dittmarite-type NH4CoPO4·H2O: calculated and measured properties

### Volume
| source | value | notes |
|---|---|---|
| r2SCAN+U+rVV10 | 8.28 Å³/atom | calculated |
| experiment | 8.44 Å³/atom | 293 K, diffraction |

### Density
| source | value | notes |
|---|---|---|
| r2SCAN+U+rVV10 | 2.72 g/cm³ | calculated |
| experiment | 2.66 g/cm³ | orthorhombic |